compound	space group	case	theory	remark	result	observed
MgIrAl₂ intermetallic	Fm-3m, #225	magnesium-site copper, 1 in 8	PBE	-	lattice constant a 6.194 Å; mean distance from the doped site to its 8 nearest neighbours 2.583 Å; change in volume per atom -0.907 %	-
Ba2ZrSnO6	Fm-3m	neutral Ba vacancy, 40-atom cell, from the pure elements	PW91	doubtful: it includes the strain energy of another functional's geometry	formation energy 8.6 eV	-
rock-salt AgCl	Fm-3m, #225	-	PBEsol	-	volume 20 Å³ per atom	volume 21.33 Å³/atom (diffraction)
tungsten niobium oxide WNbO₄	Cmmm, #65	(010) surface, 7.0 Å film	PBE	-	density of states within about 0.2 eV of the Fermi level 0.467 states/eV per atom	-